Q: What does r²SCAN give for rhombohedral GaBN₂ (R3m) (at 10 GPa) (remark: without LO-TO splitting)?
A: The maximum zone-center phonon frequency (no LO-TO splitting) is 1109 cm⁻¹.

Task: estimate the r2SCAN+rVV10 result for Mn2AsP2 (P63/mmc) (+2.25% biaxial strain in the (11-20) plane).
Answer: electronic DOS in a window of about ±0.2 eV centered on the Fermi energy 0.702 states/eV per atom

When LiZnPS4 (I-4) at ambient pressure is measured, the volume is 20.96 Å³/atom (diffraction).
Task: estimate the r²SCAN result for LiZnPS4 (I-4) (at 0.5 GPa).
Answer: volume per atom 21.0 Å³/atom

Task: estimate the GGA-PBE result for rhombohedral ScIn₃O₆ (R32) (R32 order with 50% unlike pairs).
Answer: ΔEf -2.03 eV/atom

Measurements on HAlO2 (Pnma) find a volume of 7.38 Å³/atom (diffraction).
Q: What does MACE-MPA-0 (machine-learned potential) give for α-HAlO₂?
A: The volume per atom is 7.6 Å³/atom.

Task: estimate the GGA-PBEsol result for monoclinic WTi₃Si₂Ge₂ (Pm).
Answer: ΔEf -0.41 eV/atom

Task: estimate the GGA-PBEsol result for tetragonal BaSrZr₂O₆ (P4/mmm).
Answer: cell parameter a 5.887 Å, lattice parameter c 4.161 Å, D_calc 5.797 g cm⁻³, average nearest-neighbor distance ⟨dNN⟩ 2.252 Å, smallest first-neighbour distance of zirconium 2.080 Å and maximum first-shell Zr–neighbour separation r_max 2.082 Å

Q: What does PET-OMat-S (machine-learned potential) give for monoclinic Y₄Ga₃BN₈ (Pm)?
A: The lowest optical-branch frequency at the BZ center (negative for an imaginary mode) is 29.66 cm⁻¹.

Q: What does PBE+U give for Mn5MoO8 (C2)?
A: The cell parameter a is 20.27 Å, the cell length b is 6.348 Å, the lattice parameter c is 5.537 Å and the lattice angle β of the conventional cell is 98.60 °.

Task: estimate the MACE-MPA-0 (machine-learned potential) result for pyrochlore Lu2Zr2O7 (Fd-3m).
Answer: lowest optical-branch frequency at the BZ center (negative for an imaginary mode) -37.51 cm⁻¹

Task: estimate the PET-MAD-S 1.6 (machine-learned potential) result for orthorhombic InAlAsSb (Pmm2) (+2.4% biaxial strain in the (001) plane, other dimensions held) (remark: without LO-TO splitting).
Answer: maximum zone-center phonon frequency (no LO-TO splitting) 310 cm⁻¹

Task: estimate the MACE-MPA-0 (machine-learned potential) result for monoclinic In₂GaAlO₆ (Cm).
Answer: ΔEf -2.05 eV/atom

Task: estimate the PET-OMat-S (machine-learned potential) result for cubic Na₃In (Fm3̄m).
Answer: ΔEf -0.07 eV/atom

Experiment gives BP (F-43m) a volume of 11.68 Å³/atom (diffraction).
Task: estimate the rev-vdW-DF2 result for hexagonal BP (P6̄m2).
Answer: volume per atom 16.0 Å³/atom

Task: estimate the EAM (force field) result for monoclinic Co₂Ni₃Cu₂ (Cm) (-1.6% uniaxial strain along [001]).
Answer: volume per atom 11.2 Å³/atom

Task: estimate the r2SCAN+rVV10 result for rhombohedral In₂Ga₃P₅ (R3m).
Answer: CBM effective mass 0.15 m0

Task: estimate the GGA-PBEsol result for SrCaSn2O6 (Imm2) (remark: doubtful).
Answer: hole effective mass (harmonic mean over directions) 1.853 m0

Task: estimate the HSE result for Pb2HfTiO6 (P4/mmm).
Answer: calculated minimum direct band gap 2.855 eV

Q: What does MACE-MPA-0 (machine-learned potential) give for CuAu-ordered GaInSb₂ (at 1.5 GPa) (remark: without LO-TO splitting)?
A: The maximum zone-center phonon frequency (no LO-TO splitting) is 200 cm⁻¹.

Task: estimate the PET-OMat-S (machine-learned potential) result for tetragonal double perovskite Sr₂CdWO₆ (I4/m).
Answer: volume per atom 14.2 Å³/atom

Task: estimate the GW (G₀W₀@LDA) result for orthorhombic SnSiO₄ (Cmmm) (+1.5% biaxial strain in the (010) plane).
Answer: calculated bandgap energy 3.80 eV

Task: estimate the GW (G₀W₀@PBE) result for trigonal CaMg₂Sb₂ (P3̄m1).
Answer: calculated minimum direct band gap 2.007 eV

Q: What does GGA-PBE give for trigonal WTi₂CrN₄ (P3̄m1) (remark: not the ground state)?
A: The volume per atom is 9.6 Å³/atom.

Q: What does WC give for hexagonal RbGaTe₂ (P6₃/mmc) (remark: doubtful)?
A: The electronic DOS in a window of about ±0.2 eV centered on the Fermi energy is 0.197 states/eV per atom.